When unstrained HgO (Pnma) is measured, the band gap is 2.2 eV. We ran PBEsol+D3(BJ)-ATM on cinnabar-type HgO (-0.75% axial strain in the [1-100] direction) and found that its theoretical bandgap energy is 1.3 eV.
We ran DFT (PBEsol) on Pb₃S₂Se [Immm] (+1.5% axial strain in the [100] direction) and found that its unit cell dimension a is 4.281 Å, its length of lattice vector b is 5.974 Å, its cell length c is 12.55 Å, its theoretical density is 7.912 g/cm^3, its average nearest-neighbor distance is 2.963 Å and its shortest Pb–neighbor distance in the first coordination shell is 2.954 Å.
In the lab, GeSb4Te7 (amorphous) shows an optical gap of 0.5 eV (film, optical transmission). We ran DFT (LDA) on hexagonal GeSb₄Te₇ (remark: doubtful: the gap is so narrow that the bands may be crossed or inverted) and found that its theoretical bandgap energy is 0.0 eV.
When InGaPSb [R3m] is calculated with SCAN, the average DOS within approximately ±0.2 eV of the Fermi level is 0.138 states/eV per atom.
We ran DFT (PBEsol) on Ti₄MoN₅ [R-3m] (-3% axial strain in the [0001] direction) and found that its cell volume per atom is 9 Å³ per atom.
We ran BLYP on AlCu [P-6m2] (using the TiCu cell parameters) and found that its average DOS within approximately ±0.2 eV of the Fermi level is 0.285 states/eV per atom and its average Fermi velocity is 10.18 10⁵ m/s.
When ordered CdS₀.₅Se₀.₅ [R-3m] is calculated with DFT (LDA), the E_f is -0.5 eV/atom.
In the lab, LaAs (Fm-3m) shows a volume of 28.72 Å³/atom (diffraction). When NaCl-type LaAs is calculated with DFT (r2SCAN), the cell volume per atom is 30 Å³ per atom.